Within GGA-PBEsol, low quartz (silica) (uniaxial strain ∥ [1-100]: +3%) is found to have a mean transverse strain of -0.314 %.
MnCdO₂ [R-3m, No. 166] (pressure: 5 GPa) was studied in GGA-PBE, where its change in volume equals -3.226 %.
Within SevenNet-0+D3(BJ) (machine-learned potential), Hg₂ClI [I4mm, No. 107] (uniaxial strain ∥ [110]: +3%) is found to have an energy relative to the unstrained cell of 2.011 meV/atom and a uniaxial stress, positive in tension of 0.646 GPa.
aluminum nitride (biaxially strained by +0.75% in the (0001) plane) was studied in GGA-PBE, where its static permittivity equals 8.9. As measured, unstrained AlN (hexagonal, P63mc) has a static permittivity of 8.9 (at 1 MHz).
Within GGA-PBE, hafnium titanate [Pmmm, No. 47] is found to have a theoretical band gap of 1.84 eV. Measurements on HfTiO4 (orthorhombic, Pbcn) find an optical gap of 3.42 eV (film, annealed, indirect allowed transition, XPS Hf:Ti 0.38:0.62, optical absorption).
AlIn₆As₇ [Cm, No. 8] (uniaxial strain ∥ [100]: +0.8%) was studied in r²SCAN, where its volume equals 27.7 Å³/atom.
Within GGA-PBE, BST50 [Fm-3m, No. 225] ((110) biaxial strain, ε_∥ = +1.5%, ε_⊥ = 0) is found to have an energy relative to the unstrained cell of 6.498 meV/atom and a mean in-plane stress, positive in tension of 5.610 GPa.
Au₂Ba [P6/mmm, No. 191] was studied in GGA-PBE, where its lattice constant a equals 4.870 Å, its lattice constant c equals 4.248 Å, its density equals 10.11 g/cm³ and its mean distance to the nearest neighbour equals 3.049 Å. Experiment gives it a = 4.804, c = 4.119 Å (diffraction).
PbAu₂S₃ [Cc, No. 9] was studied in GGA-PBEsol (remark: doubtful: it includes the strain energy of another functional's geometry), where its energy of formation equals 0.04 eV/atom.
Within DFT-LDA, Co₂VTiSi₂ [P2₁/m, No. 11] (biaxially strained by +2% in the (001) plane) (remark: doubtful: the average over energy may be far from the value at the Fermi level itself, and can even change the other way) is found to have a density of states within about 0.4 eV of the Fermi level of 0.765 states/eV per atom.
Within GGA-PBEsol, TiZrSi₂ [P2₁/m, No. 11] (biaxially strained by -0.5% in the (010) plane) is found to have a theoretical band gap of 0.00 eV.
LaH₂Cl [P6/mmm, No. 191] was studied in GGA-PBEsol, where its theoretical smallest direct gap equals 2.254 eV.
Within PET-MAD-S 1.6 (machine-learned potential), AlIrRuTi [P4mm, No. 99] (uniaxial strain ∥ [001]: +3%) is found to have a volume of 14.3 Å³/atom.
Zn₃YC₂ [P6/mmm, No. 191] was studied in PET-OMat-S (machine-learned potential), where its shear modulus (Hill average) equals 29.69 GPa, its Young's modulus (Hill average) equals 82.27 GPa, its elastic constant C11 equals 158.5 GPa, its elastic constant C12 equals 122.5 GPa, its elastic constant C13 equals 64.16 GPa and its elastic constant C33 equals 264.5 GPa.
Within SCAN, VTa₂C₃ [C2/m, No. 12] (ordered, space group C2/m) is found to have a theoretical band gap of 0.00 eV.
Within revPBE, ScAl2 [Fd-3m] (on the lattice of YAl2) is found to have a density of states within about 0.2 eV of the Fermi level of 0.641 states/eV per atom.